lanthanum manganese vanadium oxide (La2MnVO6) (space group P4/mmm) by MACE-MPA-0 (machine-learned potential) => volume 12.4 Å3/atom
Pb2SSe (space group P21/m), +1.2% uniaxial strain along [001] by DFT (PBE) => volume 28.7 Å3/atom
Al2NbC3 (space group Immm) by DFT (PBE) => volume 10.4 Å3/atom
lanthanum manganese silicide (La6Mn6Si17) (space group I-43m) by DFT (PBE) => volume 20.9 Å3/atom
hexagonal lithium phosphide (space group P63/mmc), +3% (0001) biaxial strain by DFT (PBEsol) => volume 15.5 Å3/atom [experimental value: unstrained Li3P (P63/mmc): volume = 14.63 Å³/atom (167 K, diffraction)]
antimony telluride (space group R-3m), -3% (0001) biaxial strain by DFT-LDA => volume 30.5 Å3/atom [experimental value: unstrained Sb2Te3 (R-3m): volume = 31.24 Å³/atom (diffraction)]
CrPb2O5 (space group C2/m) by DFT (PBEsol) => volume 16.0 Å3/atom [experimental value: volume = 15.86 Å³/atom (diffraction)]
ordered Hg0.25Zn0.75S0.5Te0.5 (space group P3m1) by DFT (PBEsol) => volume 25.1 Å3/atom
Rh-Cu-Al compound RhCuAl4 (space group P4/mmm), 2.5 GPa by DFT (PBEsol) => volume 16.1 Å3/atom
lead strontium zirconium oxide (PbSrZr2O6) (space group P4mm) by SevenNet-0 (machine-learned potential) => volume 15.0 Å3/atom
L12 Ni3Mn (space group Pm-3m) by DFT (PBEsol) => volume 10.8 Å3/atom [experimental value: volume = 11.60 Å³/atom (diffraction)]
barium manganese iron oxide (Ba2MnFeO6) (space group P4/mmm) by DFT (PBE) => volume 12.5 Å3/atom
Ga2AlAs2Sb (space group Imm2), uniaxial strain ε = -0.75% along [100] by PET-OMAD-S (machine-learned potential) => volume 24.6 Å3/atom
lanthanum lutetium niobium oxide (LaLuNb2O8) (space group C2) by MACE-MPA-0+D3(BJ) (machine-learned potential) => volume 12.9 Å3/atom
K3BiO3 (space group P213), -2.25% biaxial strain in the (111) plane by PET-OMAD-S+D3(BJ) (machine-learned potential) => volume 18.6 Å3/atom
BaVO2S (space group Pmm2) by DFT (PBE) => volume 17.8 Å3/atom